Calculated properties

Within DFT (PBEsol), cubic TiCr3N4 (space group Pm-3m) (remark: not the ground state; without LO-TO splitting) is found to have a highest optical phonon frequency at Γ of 545 cm-1.
GaAl2N3 (space group Immm) was studied in PET-MAD-S 1.6 (machine-learned potential) (remark: without LO-TO splitting), where its highest optical phonon frequency at Γ equals 649 cm-1.
AgLi2N (space group P4/mmm) was studied in PET-OMat-S (machine-learned potential) (remark: without LO-TO splitting), where its highest optical phonon frequency at Γ equals 654 cm-1.
A sheet of TaS2 (+2% biaxial strain in its plane) was studied in PET-OMat-S (machine-learned potential) (remark: without LO-TO splitting), where its highest optical phonon frequency at Γ equals 387 cm-1.
Within DFT-LDA, B1 HfC (remark: without LO-TO splitting) is found to have a highest optical phonon frequency at Γ of 462 cm-1.
hexagonal Ba3P (space group P63/mcm) (at 6 GPa) was studied in DFT (PBEsol) (remark: without LO-TO splitting), where its highest optical phonon frequency at Γ equals 279 cm-1.
cubic AuSb2 (space group Pa-3) was studied in MACE-MPA-0 (machine-learned potential) (remark: without LO-TO splitting), where its highest optical phonon frequency at Γ equals 154 cm-1.
tetragonal Ba2ScTaO6 (space group P4/mmm) was studied in MACE-MPA-0 (machine-learned potential) (remark: without LO-TO splitting), where its highest optical phonon frequency at Γ equals 732 cm-1.
Within MACE-MPA-0 (machine-learned potential), rhombohedral TiVCSi (space group R3m) (remark: without LO-TO splitting) is found to have a highest optical phonon frequency at Γ of 521 cm-1.
Within DFT (PBEsol), a sheet of MoTe4Br (-1% uniaxial strain in its plane, at right angles to a shortest lattice vector) (remark: without LO-TO splitting) is found to have a highest optical phonon frequency at Γ of 287 cm-1.
Within DFT (PBEsol), hexagonal close-packed Os (remark: without LO-TO splitting) is found to have a highest optical phonon frequency at Γ of 222 cm-1.
Within PBE+D3(BJ), rhombohedral ScAsSe2Te (space group R3m) (on the lattice of ScSbSe2Te) (remark: without LO-TO splitting) is found to have a highest optical phonon frequency at Γ of 246 cm-1.
hexagonal HfMo5N6 (space group P-6m2) was studied in PET-MAD-S 1.6 (machine-learned potential) (remark: without LO-TO splitting), where its highest optical phonon frequency at Γ equals 654 cm-1.
Within DFT-LDA, trigonal Ge2Sb2Te5 (remark: without LO-TO splitting) is found to have a highest optical phonon frequency at Γ of 171 cm-1. Experiment gives Ge2Sb2Te5 (alloy, P-3m1) a highest zone-centre phonon of 173.4 cm⁻¹ (Raman scattering at 633 nm).
tetragonal BaAl2ZrO6 (space group P4/mmm) was studied in DFT (PBEsol) (remark: without LO-TO splitting), where its highest optical phonon frequency at Γ equals 856 cm-1.
Within SevenNet-0 (machine-learned potential), tetragonal ordered PtGe0.4Si0.6 (space group P4/mmm) (remark: doubtful: it relaxed to a cell whose proportions differ from the given one's by over 8%; without LO-TO splitting) is found to have a highest optical phonon frequency at Γ of 323 cm-1.
Within DFT (PBE), rhombohedral GaLaO3 (space group R-3c) (+2.4% biaxial strain in the (0001) plane) (remark: without LO-TO splitting) is found to have a highest optical phonon frequency at Γ of 616 cm-1.
Within SevenNet-0 (machine-learned potential), trigonal Cr2MnSb3 (space group P-3m1) (remark: without LO-TO splitting) is found to have a highest optical phonon frequency at Γ of 251 cm-1.
Within PBEsol+D3, 3R-CuInO2 (remark: without LO-TO splitting) is found to have a highest optical phonon frequency at Γ of 659 cm-1. Measurements on CuInO2 (R-3m) find a highest zone-centre phonon of 678 cm⁻¹ (3-layer polytype, powder, Raman).
Within CHGNet 0.3.0 (machine-learned potential), orthorhombic ordered Ge0.5Si0.5O2 (space group Pmn21) (remark: without LO-TO splitting) is found to have a highest optical phonon frequency at Γ of 872 cm-1.
orthorhombic BaSnTi2O6 (space group Amm2) was studied in WC (remark: without LO-TO splitting), where its highest optical phonon frequency at Γ equals 797 cm-1.
rhombohedral Li4AgInSi2 (space group R-3m) was studied in PET-OMat-S (machine-learned potential) (remark: without LO-TO splitting), where its highest optical phonon frequency at Γ equals 375 cm-1.
cubic PdNi (space group Pm-3m) was studied in DFT (PBE) (remark: without LO-TO splitting), where its highest optical phonon frequency at Γ equals 207 cm-1.
trigonal ordered CuIn0.5Ga0.5O2 (space group P-3m1) (-1.2% biaxial strain in the (0001) plane) was studied in DFT (PBE) (remark: without LO-TO splitting), where its highest optical phonon frequency at Γ equals 695 cm-1.
orthorhombic ordered GaAs0.75P0.25 (space group Pmm2) was studied in CHGNet 0.3.0 (machine-learned potential) (remark: without LO-TO splitting), where its highest optical phonon frequency at Γ equals 256 cm-1.
trigonal GeSi5C6 (space group P3m1) was studied in DFT (PBE) (remark: without LO-TO splitting), where its highest optical phonon frequency at Γ equals 907 cm-1.
rhombohedral Rb2MgC2O6 (space group R-3m) was studied in DFT (PBEsol) (remark: without LO-TO splitting), where its highest optical phonon frequency at Γ equals 1418 cm-1.
Ca2Sc2CAs2 (space group P-6m2) was studied in DFT (PBE) (remark: without LO-TO splitting), where its highest optical phonon frequency at Γ equals 362 cm-1.
Within MACE-MPA-0 (machine-learned potential), rhombohedral Zr2MnCoSe2 (space group R3m) (remark: without LO-TO splitting) is found to have a highest optical phonon frequency at Γ of 250 cm-1.
trigonal GaScO3 (space group P3m1) was studied in MACE-MPA-0 (machine-learned potential) (remark: without LO-TO splitting), where its highest optical phonon frequency at Γ equals 559 cm-1.
Within PET-OMat-S (machine-learned potential), tetragonal ordered AgGa0.5Al0.5Te2 (space group I-4) (remark: without LO-TO splitting) is found to have a highest optical phonon frequency at Γ of 289 cm-1.
Within PET-OMAD-S (machine-learned potential), tetragonal La2Rh2Li (space group P4/mbm) (remark: without LO-TO splitting) is found to have a highest optical phonon frequency at Γ of 294 cm-1.